| Compound | Space group | System | lab value | Theory | Result |
|---|---|---|---|---|---|
| InAl3N4 | Pm | - | - | DFT (PBE) | average distance from the Al site to its 4 nearest neighbors 1.931 Å |
| Al6ZnHg | No. 123 | +1.2% (110) biaxial strain | - | DFT (r2SCAN) | a-axis length 4.060 Å; lattice parameter c 8.205 Å; calculated density 5.254 g/cm^3; ⟨dNN⟩ 2.819 Å; minimum first-shell coordination distance d_min of Zn 2.812 Å; maximum first-shell Zn–neighbour separation r_max 2.903 Å |
| HgZn2S2Se | No. 8 | - | - | MACE-MPA-0 (machine-learned potential) | B0 58 GPa |
| LaCd4Ba | No. 216 | - | - | PET-MAD-S 1.6 (machine-learned potential) | frequency of the lowest Γ-point optical mode (negative values denote imaginary frequencies) 72.11 cm-1 |
| LaCa2CP | No. 99 | - | - | DFT (PBEsol) | formation energy -0.43 eV per atom |
| BiLiTe2 | No. 166 | - | - | DFT (PBE) | formation energy -0.52 eV per atom |
| Cu2OSe | No. 115 | +0.8% (001) biaxial strain | - | PET-OMat-S (machine-learned potential) | mean atomic volume 15.5 Å³ per atom |
| GaSi2VO8 | No. 119 | - | - | SevenNet-l3i5 (machine-learned potential) | B0 218 GPa |
| PdIrMn2 | No. 12 | - | - | PW91 | DOS near EF (about ±0.4 eV) 0.896 states/eV per atom; largest local spin magnetic moment μ_spin 3.421 Bohr magnetons |
| ZrW3Se8 | No. 25 | - | - | PBE+D3(BJ) | a-axis length 3.349 Å; cell parameter along the b axis 12.69 Å; lattice parameter c 5.845 Å; calculated density 8.517 g/cm^3; ⟨dNN⟩ 2.556 Å; minimum first-shell coordination distance d_min of Se 2.543 Å |
| anti-CdCl2-type caesium oxide | No. 166 | - | volume = 33.10 Å³/atom (diffraction) | DFT (PBEsol) | mean atomic volume 33.5 Å³ per atom |
| TiCrN2 | No. 194 | at the lattice parameters of CrMoN2 | - | DFT (r2SCAN) | net spin moment 0.51 μ_B/atom |